Calculated properties

[DFT (PBE)] Fe, thin film exposing the (111) face, around 8 Å in thickness: density of states N(E) averaged over approximately E_F ± 0.2 eV = 1.099 states/eV per atom, spin polarization around the Fermi energy = 8.19 %, largest local spin magnetic moment μ_spin = 2.809 μB
[DFT-LDA] (110)-oriented FePtNi2 surface (space group Pmmm), 6.3 Å thick: net magnetization = 1.2 μB per atom
[LAK] GeBi2Te4 (space group R-3m), two-dimensional structure, 2-layer-thick film: calculated VBM–CBM gap = 0.9 eV; vs expt.: bulk GeBi2Te4 (R-3m): band gap 0.18 eV
[PBE+D3(BJ)] InGaSSe (space group Cm), two-dimensional structure, 1L (remark: doubtful): VBM depth below vacuum = 6.0 eV
[PET-OMAD-S (machine-learned potential)] TaWS2Se2 (space group P3m1), neutral vacant Se site (Va_Se) (next to 3 Ta), 24-atom supercell, elemental reference states (remark: doubtful: it includes the strain energy of another functional's geometry): E_form = 2.7 eV
[r2SCAN+rVV10] BaIn4, thin film exposing the (100) face, t ≈ 7 Å, outermost In atoms replaced with Al (remark: doubtful): density of states N(E) averaged over approximately E_F ± 0.2 eV = 0.737 states/eV per atom
[PBE+D3(BJ)+U] EuZn2As2 (space group P-3m1) (remark: doubtful): density of states N(E) averaged over approximately E_F ± 0.4 eV = 0.047 states/eV per atom, spin polarization around the Fermi energy = 58.60 %
[DFT (PBEsol)] 3C-SiC (space group F-43m): formation energy = -0.3 eV/atom; vs expt.: formation enthalpy -62.7 kJ/mol (3C, 298 K)
[DFT (PBE)] hexagonal Laves phase TiFe2: density of states N(E) averaged over approximately E_F ± 0.4 eV = 1.252 states/eV per atom, spin polarization around the Fermi energy = -10.28 %, largest local spin magnetic moment μ_spin = 0.834 μB; vs expt.: ordered moment 1.4 μB (for Fe, the largest, on the 6h site, at 4 K)
[DFT (PBEsol)] In4Ga2PSb5 (space group P3m1): a-axis lattice constant = 4.423 Å, cell parameter along the c axis = 21.93 Å, theoretical density = 5.535 g/cm3, mean distance to the closest neighbouring atom = 2.663 Å, average bond length from P to its 4 closest atoms = 2.588 Å
[DFT (PBEsol)] zinc-blende CdTe (space group F-43m): atomic volume = 34 Å³ per atom; vs expt.: volume 34.01 Å³/atom (diffraction)
[r2SCAN meta-GGA] (100)-oriented C54 TiGe2 surface (space group Fddd), 3.7 Å thick: density of states N(E) averaged over approximately E_F ± 0.2 eV = 0.615 states/eV per atom
[DFT-LDA] Nb2AsP (space group Imm2) (remark: doubtful: it includes the strain energy of another functional's geometry): formation energy = -0.9 eV/atom
[DFT (PBEsol)] Ga3Al2AsSb4 (space group Imm2): a-axis lattice constant = 4.282 Å, cell length b = 4.284 Å, cell parameter along the c axis = 30.16 Å
[r2SCAN meta-GGA] (110)-oriented AlN surface (space group F-43m), 7.7 Å thick: surface energy per unit area = 2.6 J m-2
[RPBE] VSi2, (001) film, about 10 Å thick, with Nb for the outermost V: vacuum work function = 3.4 eV
[SCAN] Ga3Al2As5 (space group Imm2), (100) surface, 6.1 Å film: conduction band minimum below the vacuum level = 4.9 eV
[MACE-MPA-0+D3(BJ) (machine-learned potential)] (010)-oriented K2Au2GeSe4 surface (space group Fddd), 14.0 Å thick: surface energy per unit area = 0.4 J m-2
[vdW-DF2] GeFe2O4 (space group I41/amd), Ga on the Ge site (Ga_Ge), site fraction 1/4: density of states N(E) averaged over approximately E_F ± 0.4 eV = 0.435 states/eV per atom, spin polarization around the Fermi energy = -98.17 %, total spin moment m_s of the cell = 33 μB, largest local spin magnetic moment μ_spin = 3.613 μB
[DFT-LDA] CdHg3Se2Te2 (space group Cmm2): bulk modulus K = 51 GPa
[SevenNet-l3i5 (machine-learned potential)] Sc2InAlN4 (space group Cm), neutral antisite Al on the Sc sublattice (Al_Sc) (site 1 of 2), 32-atom supercell, elemental reference states: E_form = 1.9 eV
[DFT (PBEsol)] Ru, thin film exposing the (10-10) face, t ≈ 9 Å, outermost Ru atoms replaced with Co: density of states N(E) averaged over approximately E_F ± 0.2 eV = 1.245 states/eV per atom, spin polarization around the Fermi energy = 1.53 %, largest local spin magnetic moment μ_spin = 1.290 μB
[DFT-LDA] (010)-oriented ZrHf3O8 surface (space group Cmmm), 6.9 Å thick: surface energy per unit area = 1.1 J m-2
[DFT (PBE)] MnFeNi2 (space group Pmmm), (110) surface, 8.3 Å film: vacuum work function = 4.6 eV
[DFT (PBE)] Si2GeC (space group P-4m2), neutral H interstitial, 32-atom cell: maximum host-atom displacement Δr_max = 1.393 Å
[HSE06@PBE] scotlandite (PbSO3), (010) slab, 5.3 Å thick: calculated VBM–CBM gap = 4.4 eV
[PBE+D3(BJ)] TiSSe (space group P63mc), two-dimensional structure, 1L: mean distance to the closest neighbouring atom = 2.456 Å, distance between the outermost atomic planes = 2.996 Å, a-axis lattice constant = 3.426 Å
[DFT (PBE)] (11-20)-oriented GeSi5 surface (space group P3m1), 5.9-Å-thick slab passivated with hydrogen: calculated VBM–CBM gap = 1.5 eV
[revPBE] Pd, substitutional Pt impurity (Pt_Pd), site fraction 1/27 (remark: doubtful): density of states N(E) averaged over approximately E_F ± 0.4 eV = 1.562 states/eV per atom
[PW91] (100)-oriented HfZrO4 surface (space group P21), 10.1 Å thick: conduction band minimum below the vacuum level = 3.7 eV
[r2SCAN+rVV10] KFeSe2 (space group C2/c): calculated largest energy gap near the Fermi level = 1.087 eV, calculated HOMO-LUMO energy gap ΔE_HL = 1.087 eV
[DFT-LDA] Co2AlPb2 (space group P-3m1), neutral vacant Al site (Va_Al), 30-atom supercell: average outward breathing displacement of the defect's nearest neighbours = -0.089 Å, maximum host-atom displacement Δr_max = 0.117 Å